At the GGA-PBEsol level, L21 VRu<sub>2</sub>Ga (remark: without LO-TO splitting) shows a top zone-centre optical mode of 250 1/cm.

According to HSE, Cd1 Mg2 Se1 Te2 (C222) (remark: without LO-TO splitting) has a top zone-centre optical mode of 302 1/cm.

According to r2SCAN+D3(BJ), TaSe<sub>2</sub> (tantalum(IV) selenide) (R-3m) (-1.5% axial strain in the [11-20] direction) (remark: without LO-TO splitting) has a top zone-centre optical mode of 272 1/cm.

According to GGA-PBEsol, Mg3 Ru1 Sc2 (P4/mmm) (remark: without LO-TO splitting) has a top zone-centre optical mode of 292 1/cm.

At the MACE-MPA-0 (machine-learned potential) level, Ga3 W1 (Pmm2) (remark: without LO-TO splitting) shows a top zone-centre optical mode of 189 1/cm.

At the HSE level, D022 VPt3 (I4/mmm) (+1.5% uniaxial strain along [110], other dimensions held) (remark: without LO-TO splitting) shows a top zone-centre optical mode of 209 1/cm.

According to PET-OMAD-S (machine-learned potential), As1 H1 Na2 (I4mm) (remark: without LO-TO splitting) has a top zone-centre optical mode of 1945 1/cm.

According to rVV10, 3R-niobium(IV) sulfide ((0001) biaxial strain, ε<sub>∥</sub> = +1%, ε<sub>⊥</sub> = 0) (remark: without LO-TO splitting) has a top zone-centre optical mode of 366 1/cm. As measured, unstrained NbS2 (3-layer polytype, R3m) has a highest zone-centre phonon of 450 cm⁻¹ (Raman spectroscopy).